DFT results

DFT (PBE) run on SnWO5 [Pm], -3.6% uniaxial strain along [001] (remark: doubtful) finished: mean electron effective mass = 0.61 electron masses
DFT-LDA run on rhombohedral Co2Te3 [R-3] finished: net magnetic moment = 0.05 μB per atom
WC run on Ag3AsS3 [R3c] finished: calculated smallest direct gap = 1.378 eV [experimental value: smallest direct gap 2.17 eV (optical absorption)]
GLLB-SC run on monoclinic Au2BiAsO8 [C2], +3% [100] uniaxial strain finished: calculated band gap = 2.55 eV
MACE-MPA-0 (machine-learned potential) run on AgPtCu2Al8 [C222] finished: lowest optical phonon at the zone centre (negative if imaginary) = 56.82 cm⁻¹
DFT-LDA run on orthorhombic Pb3Si5 [C222] finished: formation energy = 0.31 eV per atom
DFT-LDA run on trigonal Li2H [P-3m1] finished: lowest optical phonon at the zone centre (negative if imaginary) = 221.6 cm⁻¹
MACE-MPA-0+D3(BJ) (machine-learned potential) run on orthorhombic Li3PSeS3 [Aem2] finished: volume = 19.2 Å³ per atom